Calculated properties

evGW0 from PBE run on Cs2PdH2 (I4/mmm) finished: E_g^dir (evGW₀) = 2.70 eV
evGW0 from r2SCAN run on BaCa₂Br₆ (P-31m) finished: E_g^dir (evGW₀) = 7.78 eV
evGW0 from r2SCAN run on KAsO₃ (Pbcm) finished: E_g^dir (evGW₀) = 6.71 eV
evGW0 from PBE run on SrHf₄O₉ (I-4) finished: E_g^dir (evGW₀) = 6.26 eV
evGW0 from PBE run on Cs₂S₂ (Immm) finished: E_g^dir (evGW₀) = 4.25 eV
evGW0 from r2SCAN run on RbLiBeF4 (P63) finished: E_g^dir (evGW₀) = 12.67 eV
evGW0 from PBE run on Rb₂LiAlF₆ (P6₃mc) finished: E_g^dir (evGW₀) = 12.73 eV
evGW0 from PBE run on LiBr₃ (C2/m) finished: E_g^dir (evGW₀) = 3.67 eV
evGW0 from r2SCAN run on TaOCl₂ (C2/m) finished: E_g^dir (evGW₀) = 2.68 eV
evGW0 from r2SCAN run on LiCaN (Cmcm) finished: E_g^dir (evGW₀) = 1.70 eV
evGW0 from r2SCAN run on Zr3TiO8 (I-42m) finished: E_g^dir (evGW₀) = 5.95 eV
evGW0 from PBE run on AlOCl (Pmmn) finished: E_g^dir (evGW₀) = 9.28 eV
evGW0 from r2SCAN run on Na2HfS3 (C2/m) finished: E_g^dir (evGW₀) = 3.96 eV
evGW0 from PBE run on LiCu₃TiS₄ (P-43m) finished: E_g^dir (evGW₀) = 3.05 eV
evGW0 from r2SCAN run on MgS2O7 (P21) finished: E_g^dir (evGW₀) = 10.55 eV
evGW0 from r2SCAN run on Ba₂PBr (R-3m) finished: E_g^dir (evGW₀) = 2.46 eV
evGW0 from PBE run on IO₂ (Fdd2) finished: E_g^dir (evGW₀) = 4.00 eV
evGW0 from r2SCAN run on Si5As3H (C2/m) finished: E_g^dir (evGW₀) = 1.91 eV
evGW0 from r2SCAN run on LiSrScF6 (P-31c) finished: E_g^dir (evGW₀) = 12.66 eV
evGW0 from r2SCAN run on orthorhombic BeSiN₂ finished: E_g^dir (evGW₀) = 7.77 eV
evGW0 from r2SCAN run on PTeO₄F (Cc) finished: E_g^dir (evGW₀) = 8.07 eV
evGW0 from r2SCAN run on LiGaO₂ (Pna2₁) finished: E_g^dir (evGW₀) = 6.54 eV [observed: band gap 5.6 eV (powder, optical band gap)]
evGW0 from r2SCAN run on Ca(HSO₄)₂·H₂O (C2) finished: E_g^dir (evGW₀) = 10.49 eV
evGW0 from PBE run on CaC₂ (C2/m) finished: E_g^dir (evGW₀) = 5.45 eV
evGW0 from r2SCAN run on Ca3GeN3 (R-3) finished: E_g^dir (evGW₀) = 1.98 eV
evGW0 from r2SCAN run on MgSO₄ (Cmcm) finished: E_g^dir (evGW₀) = 10.19 eV
evGW0 from r2SCAN run on cristobalite-type BPO₄ (I-4) finished: E_g^dir (evGW₀) = 11.91 eV
evGW0 from r2SCAN run on fresnoite (Ba₂TiSi₂O₈) finished: E_g^dir (evGW₀) = 7.53 eV
evGW0 from r2SCAN run on BaBe₂(BO₃)₂ (Fddd) finished: E_g^dir (evGW₀) = 9.20 eV
evGW0 from PBE run on vacancy-ordered double perovskite Rb₂SnBr₆ (Fm-3m) finished: E_g^dir (evGW₀) = 3.51 eV
evGW0 from r2SCAN run on MgBeSi₂N₄ (P2₁) finished: E_g^dir (evGW₀) = 7.63 eV
evGW0 from r2SCAN run on K4SeS2 (R-3m) finished: E_g^dir (evGW₀) = 3.82 eV